GW (G0W0 from PBE) predicts that wurtzite SiGe (P63mc) (+1.6% biaxial strain in the (10-10) plane) (remark: doubtful: the step to a band edge, which was taken from another method's bands, may not hold here) has a calculated electronic band gap of 0.7 eV. Experimentally, Si0.5Ge0.5 (alloy, amorphous) has an optical gap of 1.43 eV (film, hydrogenated a-Si,Ge:H, about 50 at.% Ge, magnetron sputtered, Tauc plot).

HSE06@PBE gives Ga2InN3 (P-3m1, trigonal) (+2% [11-20] uniaxial strain) a calculated lowest direct band-gap energy E_dir of 1.974 eV.

r2SCAN meta-GGA gives V12AlSn3 (Pmmm, orthorhombic) (+0.75% equibiaxial strain in (100)) a longest Al–neighbour distance in the first coordination sphere of 2.725 Å and a (100) out-of-plane strain of -0.938 %.

GGA-PBEsol predicts that ordered Sc0.25Al0.75N (P3m1, trigonal) (remark: without LO-TO splitting) has a top zone-centre optical mode of 795 cm⁻¹.

SCAN gives ordered Zr0.5Ti0.5N (P-6m2, hexagonal) a mean atomic volume of 11 Å3/atom.

GGA-PBEsol gives LaYLu2O6 (Pm, monoclinic) (+2% [100] uniaxial strain) a mean atomic volume of 14 Å3/atom.

GGA-PBE gives quadruple perovskite CaCu3Mn4O12 a maximum local spin moment of 2.530 μB, a density of states within about 0.4 eV of the Fermi energy of 0.217 states/eV per atom and a spin polarization near the Fermi level of 1.43 %.

vdW-DF-cx gives BiSb3SeTe5 (Imm2, orthorhombic) (-0.75% equibiaxial strain in (001)) a density of states within about 0.2 eV of the Fermi energy of 0.599 states/eV per atom.

GGA-PBEsol predicts that ordered Sn0.5Ge1.5SiN4 (Pm, monoclinic) (+1.6% equibiaxial strain in (001)) (remark: doubtful) has a total energy per atom referenced to zero strain of 5.445 meV atom⁻¹.

GGA-PBE predicts that PrMn4Fe2Ge6 (Cmm2, orthorhombic) has an E_f of -0.3 eV/atom.

GGA-PBEsol predicts that Hf4BNS2 (P-3m1, trigonal) has an E_f of -1.5 eV/atom.

HSE06 hybrid DFT gives β-GaSe (P63/mmc) a calculated lowest direct band-gap energy E_dir of 1.710 eV. Measurements on GaSe (P63/mmc) find a smallest direct gap of 1.97 eV (powder, diffuse reflectance).

DFT-LDA predicts that Ga2Cd3SnO8 (Cm, monoclinic) (remark: doubtful: the gap is so narrow that the bands may be crossed or inverted) has a calculated electronic band gap of 0.1 eV.

SevenNet-0 (machine-learned potential) gives silver telluride (Cmce, orthorhombic) a θ_D from elastic constants of 118.4 K. In the lab, Ag2Te (α, monoclinic, P21/c) shows a Debye temperature of 150 K (80 K).

GGA-PBEsol gives rock-salt PbSe (Fm-3m) (remark: without LO-TO splitting) a top zone-centre optical mode of 51 cm⁻¹. As measured, PbSe (Fm-3m) has a zone-centre TO phonon of 44 cm⁻¹ (NaCl type, 77 K).

GGA-PBEsol gives Pb3SSe2 (C2/m, monoclinic) (+2.4% equibiaxial strain in (001)) (remark: doubtful: it relaxed to a cell whose proportions differ from the given one's by over 8%) a total energy per atom referenced to zero strain of 7.479 meV atom⁻¹ and a mean in-plane stress (negative in compression) of 1.750 GPa.